Calculated properties

compound & symmetry & case & functional & remark & conduction band minimum below the vacuum level [eV] & expt. \\
\hline
rock-salt GeTe & Fm-3m & (100) surface, 18.0 Å film & DFT (LDA) & doubtful: the cells may differ in a second way, such as a distortion that only some of them made, so their differences needn't come from the stated change & 4.05 & GeTe (R3m): electron affinity = 4.2 eV (2e+20 carriers per cm³, from Al-Al2O3-GeTe junction, tunnelling) \\
β-Ga2Se3 & Cc & (010) surface, 5.8 Å film & DFT-PBE & - & 3.98 & - \\
corundum-type In2O3 & R-3c & (0001) surface, 4.9 Å film & rVV10 & - & 4.64 & In2O3 (Ia-3): electron affinity = 4.5 eV \\
As2Se2S & - & sheet & DFT-PBE & - & 3.73 & - \\
ordered Sn$_{0.5}$Ge$_{0.5}$O$_2$ & #18 & (010) face, 10.2 Å film & DFT-PBE & - & 6.11 & - \\
wurtzite gallium mononitride & - & (10$\bar{1}$0) face, 8.4 Å film & RPBE+D3 & - & 3.98 & electron affinity = 4.06 eV ((10-10) face, scanning tunnelling spectroscopy in vacuum) \\
gamma-TaNO & - & (100) face, 18.6 Å film & MS2 & - & 4.59 & - \\
SrCaSi & #62 & (001) face, 4.5 Å film & DFT-PBEsol & - & 2.00 & - \\
HfO2 & - & (100) film, about 10 Å thick, with Se for the outermost O & HSE06@PBE & - & 4.48 & - \\
SiH & #164 & 2D sheet, 4 layers & HSE06@PBE & - & 2.74 & - \\
HfSSe & #156 & 2D sheet, 5 layers & DFT (LDA) & doubtful & 5.37 & - \\
Ge$_2$SbAuTe$_5$ & #156 & (11$\bar{2}$0) face, 4.2 Å film & DFT-PBE & - & 4.00 & - \\
CaZn$_2$Sb$_2$ & #164 & (11$\bar{2}$0) face, 4.4 Å film & DFT (LDA) & - & 3.28 & - \\
CaZn$_2$AsSb & #156 & (11$\bar{2}$0) face, 4.3 Å film & DFT-PBEsol & - & 3.13 & - \\
titanium(IV) oxide & - & (101)-cut slab, about 10 Å thick & DFT-PBE & - & 4.56 & - \\
ordered Mg$_{0.2}$Zn$_{0.8}$O & #139 & (110) face, 4.3 Å film & DFT-r2SCAN & - & 3.48 & Mg0.2Zn0.8O (P63mc): electron affinity = 3.7 eV (film, UPS and UV-vis Tauc gap) \\
indium monochloride & #63 & (001) face, 6.7 Å film & DFT-PBEsol & - & 3.24 & - \\
rocksalt baria & - & (001) face, 13.7 Å film & DFT-r2SCAN & - & 0.70 & BaO (Fm-3m): electron affinity = 1 eV (single crystal, approximate value, optical) \\
hexagonal-diamond germanium & - & (10$\bar{1}$1) face, 7.7 Å film, hydrogen-capped & DFT-r2SCAN & - & 3.41 & - \\
InAl$_2$P$_3$ & #119 & (100) face, 4.0 Å film & optB88-vdW & - & 3.99 & - \\
R8 Si & R-3 & (10-11) surface, 10.4 Å film, hydrogen-capped & DFT-PBEsol & - & 3.93 & - \\
α-quartz SiO2 & P3221 & (0001) surface, 9.1 Å film & PBE0@PBE & - & 3.75 & SiO2 (amorphous): electron affinity = 0.9 eV (298 K) \\
ordered Mg$_{0.2}$Zn$_{0.8}$S & #160 & (11$\bar{2}$0) face, 7.8 Å film & DFT-PBEsol & - & 3.59 & - \\
2H delafossite copper aluminum dioxide & - & (11$\bar{2}$0) face, 7.2 Å film & optB88-vdW & - & 3.49 & - \\
B4 zinc monoxide & - & (10$\bar{1}$0) face, 8.5 Å film & DFT (LDA) & - & 5.07 & electron affinity = 4.6 eV ((10-10) face) \\
PbCdTe$_2$ & #166 & (11$\bar{2}$0) face, 6.7 Å film & DFT-PBE & - & 4.52 & - \\
In$_6$Te$_2$Se$_3$S & #8 & 2D sheet, 1 layer & PBE+D3(BJ) & - & 4.23 & - \\
ordered In$_{0.5}$Ga$_{0.5}$Se & #164 & 2D sheet, 3 layers & HSE06@PBE & doubtful & 4.27 & - \\
Hf2S2TeSe & - & sheet & PW91 & - & 5.14 & - \\
Bi2Te3 & - & sheet & PBEsol+D3(BJ) & - & 4.36 & - \\
InAl2AsSb2 & P3m1 & (11-20) surface, 8.7 Å film & DFT-HSE06 & - & 3.81 & - \\
2H-stannic sulfide & - & 2D sheet, 3 layers & PBE+D3(BJ) & - & 5.21 & SnS2 (P-3m1): electron affinity = 4.16 eV (single crystal, 300 K, slight surface contamination, possible band bending, XPS and IPES) \\